Simulation summary

monoclinic Ag2CO3 (-1% uniaxial strain parallel to [001]) was studied in DFT-LDA (remark: doubtful), where its mh* (harmonic average over directions) equals 1.259 m_e. TeAsI in P21/m (under biaxial strain of -1.2% in the (100) plane) was studied in rev-vdW-DF2, where its mh* (harmonic average over directions) equals 0.441 m_e, its strain energy Es equals 1.638 meV atom⁻¹ and its avg. in-plane stress (+ = tension) equals -0.656 GPa. Within DFT-LDA, 3R-CuAlO2 (+1% uniaxial strain parallel to [0001]) (remark: doubtful) is found to have a mh* (harmonic average over directions) of 1.985 m_e. In the lab, unstrained CuAlO2 (delafossite 3R, R-3m) shows a hole mass of 0.9 m_e (single crystal, in the basal plane, 300 K, ARPES). KLiCrO4 in I-4 (under biaxial strain of +1% in the (001) plane) was studied in DFT (PBEsol) (remark: doubtful), where its mh* (harmonic average over directions) equals 5.939 m_e. C6Br3F3 in C2/c was studied in r2SCAN+D3(BJ) (remark: doubtful), where its mh* (harmonic average over directions) equals 3.304 m_e. GaAlN2 in C2/m was studied in DFT-LDA, where its mh* (harmonic average over directions) equals 0.611 m_e. Ga3Al5PAs7 in R3m (on the lattice of In3Al5PAs7) was studied in r2SCAN meta-GGA, where its mh* (harmonic average over directions) equals 0.194 m_e. Al4TeSe2S in P3m1 was studied in r2SCAN+D3(BJ), where its mh* (harmonic average over directions) equals 0.320 m_e. B4P3As in I-42m was studied in AM05, where its mh* (harmonic average over directions) equals 0.275 m_e. Within revTPSS, MgIn2Te4 in Ama2 is found to have a mh* (harmonic average over directions) of 0.474 m_e. Within DFT (PBEsol), Cd2B2SiO7 in P-421m (remark: doubtful) is found to have a mh* (harmonic average over directions) of 3.817 m_e. SrTiP2O8 in P-3m1 was studied in BEEF-vdW (remark: doubtful), where its mh* (harmonic average over directions) equals 2.019 m_e. KLaSn2O6 in I-42m was studied in DFT (PBEsol) (remark: doubtful), where its mh* (harmonic average over directions) equals 1.382 m_e. Cs3ScF6 in Fm-3m was studied in mTASK (remark: doubtful), where its mh* (harmonic average over directions) equals 1.576 m_e. Within TASK, Ga2Se2S in R3m (remark: doubtful: the cells may differ in a second way, such as a distortion that only some of them made, so their differences needn't come from the stated change) is found to have a mh* (harmonic average over directions) of 0.781 m_e. Ag5FCl4 in I4/mmm was studied in r2SCAN meta-GGA (remark: doubtful), where its mh* (harmonic average over directions) equals 2.249 m_e.